PET-OMAD-S (machine-learned potential) run on rocksalt strontium selenide (space group Fm-3m), uniaxial ε_[001] = +1.5%, ε⊥ = 0 finished: E(ε) − E(0) = 1.897 meV/atom, axial stress under uniaxial loading (tensile positive) = 1.327 GPa
rSCAN run on ordered La3Al0.5In0.5N (space group Fm-3m) (remark: doubtful: it includes the strain energy of another functional's geometry) finished: E_form = -0.98 eV atom⁻¹
r2SCAN run on lithium selenide (Li2Se) (space group Fm-3m), with the lattice vectors of Li2S finished: CBM effective mass = 0.35 mₑ
GW (G0W0@PBEsol) run on perovskite KMgF3 (space group Pm-3m) finished: calculated minimum direct band gap = 11.72 eV
PBE+D4 run on KAg3Cl4 (space group Pm-3m) (remark: doubtful: the cell and its end members may not have kept one structure) finished: mixing energy relative to AgCl and KCl in the Fm-3m structure = 65.15 meV/atom
PBE run on cesium hexachlorotitanate (Cs2TiCl6) (space group Fm-3m) finished: calculated VBM–CBM gap = 2.26 eV; vs experiment: Cs2TiCl6 (Fm-3m): optical gap = 2.54 eV (film, optical absorption onset)
PBE run on L12 ZrAl3 (space group Pm-3m) finished: volume per atom = 17.3 Å3/atom; vs experiment: ZrAl3 (I4/mmm): volume = 17.34 Å³/atom (diffraction)
PBE run on IrSn2 (space group Fm-3m) finished: E_form = -0.12 eV atom⁻¹